DFT results

| Formula | Space group | System | Functional | Remark | Result | experiment |
|---|---|---|---|---|---|---|
| Ga3AlP4 | I-42m | - | TASK | - | calculated VBM–CBM gap 2.38 eV | - |
| hexagonal Ac-Hg-Tl compound AcHgTl | P6₃mc | - | r2SCAN+rVV10 | - | compression modulus 56 GPa | - |
| MnRu3 | P63/mmc | - | DFT (r2SCAN) | - | maximum local magnetic moment 3.27 μ_B; J_s 0.25 T; magnitude of the spin polarization at the Fermi level 5 %; energy gain of the FM state over the most stable alternative spin configuration 171 meV per magnetic atom | - |
| orthorhombic titanium molybdenum boride Ti₃Mo₃B₄ | Amm2 | - | DFT (r2SCAN) | - | absorption length at 30.4 nm (TDDFT) 7.5 nm; absorption length at 58.4 nm (TDDFT) 7.5 nm; reflectance at a wavelength of 30.4 nm from time-dependent density functional theory 2.48 %; reflectance at a wavelength of 58.4 nm from time-dependent density functional theory 33.6 % | - |
| ZnAlAsS | R3m | - | r2SCAN+rVV10 | - | ρ 3.93 g cm⁻³; energy relative to competing phases 4 meV per atom; cohesive energy per atom 3.68 eV/atom | - |
| alpha-quartz-type beryllium fluoride | - | - | rev-vdW-DF2 | - | ρ 2.34 g cm⁻³; energy relative to competing phases -1833 meV per atom | BeF2 (amorphous, vitreous): density 2 g/cm³ |
| rhombohedral magnesium nickel oxide MgNi₄O₈ | R3̄m | gap: HSE06, wavelength: 589, thickness: 500 | an independent-particle absorption spectrum (r2SCAN+U, shifted to HSE06's gap) | - | calculated energy of the absorption threshold above the fundamental gap 0.57 eV; real part of the complex refractive index at 589 nm 2.85; optical anisotropy Δn (589 nm) 0.563 | - |
| monoclinic magnesium indium fluoride MgInF₅ | C2/c | (102̄) surface plane | DFT (r2SCAN) | - | surface energy σ 0.61 J/m^2 | - |
| CdBeS2 | Pna21 | - | r2SCAN+rVV10 | - | ρ 4.07 g cm⁻³; energy relative to competing phases 24 meV per atom; cohesive energy per atom 3.82 eV/atom | - |
| Zr2Ni3 | Fdd2 | - | phonons alone in r2SCAN, at 300 K | - | electron mean free path λ at 300 K (r2SCAN, with any SOC correction) 2.6 nm; phonon contribution to the electrical resistivity at 300 K 95.82 μΩ·cm | Zr2Ni3 (amorphous): resistivity 175 μΩ cm |
| tetragonal Ru-Al compound RuAl₃ | P4₂/mnm | - | DD-r2SCANH with spin-orbit coupling | - | calculated VBM–CBM gap 0.46 eV | - |
| monoclinic erbium bismuth chloride ErBiCl₆ | C2 | - | hybrid DFT (HSE06) | 4f levels left out | calculated direct gap E_g^dir 5.09 eV; calculated E_g^SOC 4.01 eV | - |
| orthorhombic lanthanum iron oxide La₃FeO₆ | Cmc2₁ | - | r2SCAN+U | - | magnetic moment 0.50 μ_B/atom | - |
| orthorhombic lanthanum molybdenum oxide LaMoO₃ | Pnma | temperature: 300 | r2SCAN+U | without scattering by spins | largest principal value of the r2SCAN+U BTE lattice thermal conductivity tensor at 300 K 5.38 W/mK; average κ_L at 300 K without isotope scattering (r2SCAN+U, phonon BTE) 5.29 W/mK; κ_L along a at 300 K (BTE, r2SCAN+U) 5.29 W/mK; κ_lat,b (300 K, BTE, r²SCAN+U) 5.04 W/mK; r²SCAN+U Boltzmann transport lattice thermal conductivity κ_lat along [001] at 300 K 5.38 W/mK | - |
| Mg2Ni3Zn | P63/mmc | (10-10) surface, no spin | DFT (r2SCAN) | - | work function φ 3.94 eV | - |
| GdInSe2 | R-3m | - | DFT (r2SCAN) | - | atomic volume 29.2 A^3/atom | - |
| NdCuAg | C2/m | (20-1) surface | DFT (r2SCAN) | - | work function φ 2.82 eV | - |
| CaAl2O4 | P21 | - | HSEsol | - | calculated direct gap E_g^dir 6.09 eV; ρ 2.99 g cm⁻³; energy relative to competing phases 45 meV per atom | CaAl2O4 (P21/c): density 2.98 g/cm³ (printed as relative density) |
| monoclinic gallium aluminum nitride Ga₃AlN₄ | Pm | - | hybrid DFT (HSE06) | - | calculated direct gap E_g^dir 3.72 eV; calculated E_g^SOC 3.72 eV | Ga3AlN4 (alloy, P63mc): band gap 3.95 eV (film, 106 nm, 300 K, spectroscopic ellipsometry) |
| EuAl2S4 | Cccm | - | Boltzmann equation in r2SCAN | - | ratio of coherence conductivity κ_c to total lattice thermal conductivity κ_L at 300 K (BTE with the r2SCAN functional) 3.31 %; mean relative phonon linewidth at 300 K (BTE, r2SCAN) 1.67 % | - |
| trigonal magnesium palladium antimonide Mg₂Pd₃Sb | P3̄m1 | - | r2SCAN, from the optical spectrum | - | Drude plasma frequency 5.90 eV | - |
| BeCdGe2P4 | I-4 | - | r2SCAN+rVV10 | - | ρ 4.11 g cm⁻³; energy relative to competing phases 42 meV per atom; cohesive energy per atom 3.65 eV/atom | - |
| orthorhombic MnAlSiO₅ | Pnnm | - | r2SCAN+U | without LO-TO splitting | highest-frequency Γ mode without LO–TO splitting 1053 cm^-1 | - |
| orthorhombic titanium nickel phosphide Ti₃Ni₄P₄ | Immm | - | DFT (r2SCAN) | - | ΔH_f -0.97 eV/atom | - |
| Sr2YOsO6 | P21/c | - | r2SCAN, with HSE06's ε∞ | - | highest Γ-point phonon frequency including LO–TO splitting 784 cm^-1; static birefringence 0.113 | - |
| CeU3O8 | Cmmm | - | hybrid DFT (HSE06) | - | calculated direct gap E_g^dir 1.66 eV; ρ 10.06 g cm⁻³; energy relative to competing phases 4 meV per atom | - |
| AgCuZnSnTe4 | I-4 | - | DFT (r2SCAN) | - | atomic volume 30.4 A^3/atom | - |
| tetragonal CaZr(AsO₄)₂ | I4̄m2 | - | DD-r2SCANH with spin-orbit coupling | - | calculated VBM–CBM gap 7.18 eV | - |
| DyNbO4 | I41/a | - | DFT (r2SCAN) | - | electronic part of the relative permittivity (ε_el) 4.45; lowest optical phonon frequency ω_opt(Γ) 106 cm^-1; highest Γ-point phonon frequency including LO–TO splitting 830 cm^-1; mean wavenumber of the polar vibrational modes 178 cm^-1 | - |
| monoclinic tungsten molybdenum oxide WMo₂O₆ | P2₁/c | - | hybrid DFT (HSE06) | - | calculated VBM–CBM gap 0.00 eV | - |
| monoclinic palladium germanide Pd₅Ge | C2/m | (110) surface plane | r2SCAN+rVV10 | - | work function φ 5.06 eV | - |
| monoclinic lead hexaselenohypodiphosphate | P2₁/c | - | r2SCAN+rVV10 | - | ΔH_f -0.41 eV/atom | - |